DFT results

## BaCuFeAs₂ (F222, no. 22), on the lattice of BaAgFeAs2
DFT-PBE results
average nearest-neighbor distance: 2.705 angstrom
average nearest-neighbor distance at the 4-coordinate Cu site: 2.490 angstrom

## GaAlAsSb (P3m1, no. 156), +1.2% uniaxial strain along [1-100]
DFT-PBE results
V/N: 27 Å³ per atom

## Sr3HfSn2O9 (P4/mmm)
DFT-PBEsol results
V/N: 14 Å³ per atom

## cubic AlLaO₃, +3% uniaxial strain along [110], other dimensions held
DFT-PBEsol results
calculated smallest direct gap: 3.252 eV
experiment: unstrained AlLaO3 (R-3c): band gap = 5.6 eV (single crystal, optical measurement)